First-principles data

CuNiSn4 (R-3m) | r2SCAN | volume: 21.0 Å³/atom
BiAlO3 (P4mm), at 5 GPa | PBEsol | volume: 10.6 Å³/atom
SnGe5 (Imm2) | GFN1-xTB (tight binding) | volume: 25.4 Å³/atom
zinc aluminum selenide (I-42m), +1% biaxial strain in the (110) plane | PBEsol | volume: 23.8 Å³/atom [observed: unstrained ZnAl2Se4 (I-4): volume = 23.58 Å³/atom (diffraction)]